La4PtIn3 (space group Pmm2)
functional: DFT-LDA
mean density of states in a window of roughly ±0.2 eV centred on E_F: 1.045 states/eV per atom

La₄Mg₃Ga (space group R3̄m), under an applied pressure of 2 GPa
functional: WC
mean density of states in a window of roughly ±0.2 eV centred on E_F: 1.011 states/eV per atom

γ′-Ni3Al (space group Pm-3m), +1% uniaxial strain along [001]
functional: HSE
mean density of states in a window of roughly ±0.2 eV centred on E_F: 0.218 states/eV per atom
spin polarization ratio near the Fermi energy: 19.39 %
largest single-site spin moment (m_max): 0.526 μ_B
strain energy per atom: 0.405 meV atom⁻¹
uniaxial stress (tension positive): 1.264 GPa
measured: unstrained Ni3Al (cubic Cu3Au type (L1_2), Pm-3m): ordered moment 0.075 μB (for Ni, magnetisation)

LiFePb₂O₆ (space group R3)
functional: DFT-LDA
mean density of states in a window of roughly ±0.2 eV centred on E_F: 0.329 states/eV per atom
spin polarization ratio near the Fermi energy: -79.79 %
largest single-site spin moment (m_max): 1.273 μ_B

Au2Br3Cl (space group Pm), at 2 GPa
functional: BEEF-vdW
mean density of states in a window of roughly ±0.2 eV centred on E_F: 0.766 states/eV per atom

IrAuCu₂ (space group R3m)
functional: BLYP
mean density of states in a window of roughly ±0.2 eV centred on E_F: 0.717 states/eV per atom
average electron speed at the Fermi level: 4.144 10⁵ m/s

ordered CuS₀.₈Te₀.₂ (space group R3m)
functional: HSE
mean density of states in a window of roughly ±0.2 eV centred on E_F: 0.597 states/eV per atom

V₃AgCu (space group I4mm)
functional: r2SCAN+SOC
mean density of states in a window of roughly ±0.2 eV centred on E_F: 0.788 states/eV per atom

ScPdSn (space group P6₃mc)
functional: HSE
remark: doubtful
mean density of states in a window of roughly ±0.2 eV centred on E_F: 0.484 states/eV per atom

ZrMoSe₃Te (space group P3m1), sheared by +3% between the [11̄00] and [0001] axes
functional: BEEF-vdW
mean density of states in a window of roughly ±0.2 eV centred on E_F: 0.337 states/eV per atom
strain energy per atom: 0.255 meV atom⁻¹
shear stress σ_s: 0.106 GPa

SrPd₂Au₄ (space group I4/mmm)
functional: WC
mean density of states in a window of roughly ±0.2 eV centred on E_F: 0.379 states/eV per atom

Ba₂Bi₃ (space group Immm)
functional: v2-sregTM
mean density of states in a window of roughly ±0.2 eV centred on E_F: 0.448 states/eV per atom

ordered Sn₀.₉Si₀.₁ (space group R3m)
functional: MGGAC
mean density of states in a window of roughly ±0.2 eV centred on E_F: 0.028 states/eV per atom

WPt (space group Pmma)
functional: HSEsol+SOC
mean density of states in a window of roughly ±0.2 eV centred on E_F: 0.409 states/eV per atom
average electron speed at the Fermi level: 5.326 10⁵ m/s

Hf₂CuAl (space group Pmmm)
functional: BEEF-vdW
mean density of states in a window of roughly ±0.2 eV centred on E_F: 0.841 states/eV per atom
average electron speed at the Fermi level: 3.539 10⁵ m/s

Hf₂NbTiN₂ (space group Amm2)
functional: HSE
mean density of states in a window of roughly ±0.2 eV centred on E_F: 0.319 states/eV per atom

Ti₃TaIn₂ (space group P4/mmm), under an applied pressure of 5 GPa
functional: SCAN+rVV10
mean density of states in a window of roughly ±0.2 eV centred on E_F: 0.603 states/eV per atom

RuGeSi (space group P6̄2m)
functional: vdW-DF3-opt1
mean density of states in a window of roughly ±0.2 eV centred on E_F: 0.700 states/eV per atom

V2Ru (space group P4/mmm)
functional: GGA-PBEsol
mean density of states in a window of roughly ±0.2 eV centred on E_F: 0.883 states/eV per atom
Voigt–Reuss–Hill shear modulus: 93.93 GPa
polycrystalline Young's modulus (Hill): 250.9 GPa
stiffness matrix element C11: 406.0 GPa
stiffness matrix element C12: 185.7 GPa
stiffness matrix element C13: 170.4 GPa

Ag₃CuIn₂ (space group Pm), sheared by +2.25% between the [001] and [010] axes
functional: GGA-PBEsol
mean density of states in a window of roughly ±0.2 eV centred on E_F: 0.266 states/eV per atom
strain energy per atom: 1.104 meV atom⁻¹
shear stress σ_s: 0.801 GPa

ScNb₂Zn (space group P4/mmm)
functional: LAK
mean density of states in a window of roughly ±0.2 eV centred on E_F: 1.096 states/eV per atom

Sc4Zn3Ga (space group R-3m)
functional: BLYP
mean density of states in a window of roughly ±0.2 eV centred on E_F: 0.902 states/eV per atom

W₂IrRh (space group Cmmm)
functional: SCAN
mean density of states in a window of roughly ±0.2 eV centred on E_F: 0.428 states/eV per atom
average electron speed at the Fermi level: 7.220 10⁵ m/s

Ta3In (space group P4/mmm)
functional: rev-vdW-DF2
mean density of states in a window of roughly ±0.2 eV centred on E_F: 0.556 states/eV per atom
average electron speed at the Fermi level: 3.649 10⁵ m/s
Voigt–Reuss–Hill shear modulus: 76.10 GPa
polycrystalline Young's modulus (Hill): 196.8 GPa
stiffness matrix element C11: 239.3 GPa
stiffness matrix element C12: 140.1 GPa

TaRu3 (space group Pm-3m)
functional: GGA-PBEsol
mean density of states in a window of roughly ±0.2 eV centred on E_F: 1.094 states/eV per atom
average electron speed at the Fermi level: 4.905 10⁵ m/s
ħω_p (directional average): 7.977 eV
direction-averaged ρλ: 4.835 10⁻¹⁶ Ω m²

Hf3TiCN3 (space group Pmmm)
functional: HSEsol
mean density of states in a window of roughly ±0.2 eV centred on E_F: 0.285 states/eV per atom

YV₂Sn₂ (space group I4/mmm)
functional: GGA-PBEsol
mean density of states in a window of roughly ±0.2 eV centred on E_F: 0.511 states/eV per atom

Hf₂MoPd (space group Fm3̄m)
functional: MS2
mean density of states in a window of roughly ±0.2 eV centred on E_F: 0.382 states/eV per atom
average electron speed at the Fermi level: 4.492 10⁵ m/s

Ag₂Tl (space group Cm), at the lattice parameters of Ag₂Al
functional: GGA-PBEsol
mean density of states in a window of roughly ±0.2 eV centred on E_F: 0.263 states/eV per atom

YCu₄Ag (space group F4̄3m)
functional: r2SCAN+D3(BJ)
mean density of states in a window of roughly ±0.2 eV centred on E_F: 0.567 states/eV per atom

YPd₂In (space group P6₃/mmc), under an applied pressure of 9 GPa
functional: SCAN
mean density of states in a window of roughly ±0.2 eV centred on E_F: 0.549 states/eV per atom

Ti₃AlC (space group Pm3̄m)
functional: mBEEF
mean density of states in a window of roughly ±0.2 eV centred on E_F: 0.559 states/eV per atom